When tetragonal GeRa₄Te₂ (I4̄2d) is calculated with DFT-HSE06, the calculated band gap is 0.91 eV.
We ran DFT-r2SCAN on the (111) surface of YZrPd2 (Amm2) and found that its surface energy is 1.29 J/m².
We ran DFT-r2SCAN on Tl2Mn2O7 (Fd-3m) and found that its net moment is 0.55 μB per atom. When it is measured, the saturation moment per atom is 0.498 μB (pyrochlore).
When monoclinic In₂O₇Si₂ (C2/m) is calculated with DFT-r2SCAN, the electronic permittivity by r2SCAN is 3.22.
We ran DFT-r2SCAN on the (001) face of orthorhombic ordered TiGe₀.₅Si₁.₅ (Amm2) and found that its surface energy is 1.70 J/m².
When GeWO4 (Cc) is calculated with DFT-r2SCAN, the density is 6.77 g/cm³, the energy above competing phases is 65 meV/atom and the cohesive energy is 5.81 eV/atom.
When the (100) face of tetragonal Al₃Cu₂PdRhZn (P4/nmm) is calculated with DFT-r2SCAN (remark: on (100), nearest to Rh), the barrier to splitting gaseous H2 in r2SCAN is 0.12 eV.
When the (20-21) surface of Y2HfGeN2 (P63/mmc) is calculated with DFT-r2SCAN, the surface energy is 1.31 J/m².
We ran DFT-r2SCAN on the (011) surface of Y6CdTcSi8O28 (P1) and found that its surface energy is 1.22 J/m².
When cubic Bi₁₂NbO₂₀ (I23) is calculated with r²SCAN+rVV10, the volume is 16.2 Å³ per atom.
We ran DFT-r2SCAN on trigonal Al₂CoRu₂Ti (P3̄m1) and found that its root-mean-square Fermi velocity is 4.57 10⁵ m/s, its plasma frequency along a is 4.07 eV, its plasma frequency along b is 4.07 eV and its plasma frequency along c is 3.32 eV.
When Rb6K12Tm5AgV12O48 (C2/m) is calculated with DFT-r2SCAN, the density is 4.03 g/cm³ and the energy above competing phases is 14 meV/atom.
We ran DFT-r2SCAN on SmZrO2N (Pmn21) and found that its density is 7.08 g/cm³ and its energy above competing phases is 31 meV/atom.
When orthorhombic Pt₃₅S₃₆Si (Pmm2) is calculated with r²SCANh, the volume is 18.6 Å³ per atom.
When trigonal Al₄C₄Hf (P3̄m1) is calculated with DFT-r2SCAN, the shear modulus is 134 GPa and the Young's modulus is 324 GPa.
When the (131) face of orthorhombic CoFe₂Si₃ (Cmmm) is calculated with DFT-r2SCAN, the surface energy is 1.44 J/m².
We ran r²SCANh on cubic Cu₆DyNaO₈ (Pm3̄) and found that its density is 6.87 g/cm³.
We ran DFT-r2SCAN on the (100) face of monoclinic FeGaO₃ (C2/m) and found that its ionization potential is 5.99 eV.
We ran DFT-r2SCAN on rhombohedral BNPtTi₂ (R3̄m) (remark: with spin-orbit coupling) and found that its energy above competing phases is 112 meV/atom.
When orthorhombic As₂MgO₆ (Pbcn) is calculated with DFT-HSE06, the energy of formation is -1.64 eV per atom.
We ran DFT-r2SCAN on tetragonal NiO₄Sb (I4₁md) and found that its bulk modulus is 196 GPa.
When the (001) face of scheelite-type LuO₄V (I4₁/a) is calculated with DFT-r2SCAN, the surface energy is 0.86 J/m².
When tetragonal CsSi₁₈Te₁₈Zr₁₈ (I4/mmm) is calculated with r²SCAN+rVV10, the shear modulus is 20 GPa and the Young's modulus is 46 GPa.
We ran DFT-r2SCAN on Sc8Ti7N14 (C2/m) and found that its shear modulus is 171 GPa and its Young's modulus is 410 GPa.
When the (101̄1) face of rhombohedral CaHfO₆Sr₃ (R3̄c) is calculated with DFT-r2SCAN, the surface energy is 1.13 J/m².
When AlO₃Sc perovskite is calculated with DFT-HSE06, the calculated least direct gap is 6.75 eV.
When BeGaBr3 (P21/c) is calculated with DFT-HSE06, the calculated band gap is 4.09 eV.
We ran DFT-HSE06 on triclinic Ca₂O₇V₂ (P1̄) and found that its calculated band gap is 4.55 eV. Experimentally, it has a band gap of 2.67 eV (powder, UV-visible absorption edge).
We ran RPBE on the (001) face of monoclinic BiTe₁₅Zr₈ (Cm) (slab: large) and found that its adsorption energy of H by RPBE is 0.17 eV, its adsorption energy of N by RPBE is -0.96 eV and its adsorption energy of H less that of N by RPBE is 1.13 eV.
When hexagonal C₄HfWZr₂ (P6₃/mmc) is calculated with DFT-r2SCAN, the bulk modulus is 273 GPa.
When monoclinic Br₅CaS₃Sb₃ (Pm) is calculated with derived from HSE06, and from the study of doping limits (r²SCAN+rVV10, against HSE06's band edges), the span between the two doping limits is 0.32 eV.
When orthorhombic As₂₃Ga₂₃Sn₂ (Pmm2) is calculated with DFT-r2SCAN, the energy of formation is -0.40 eV per atom.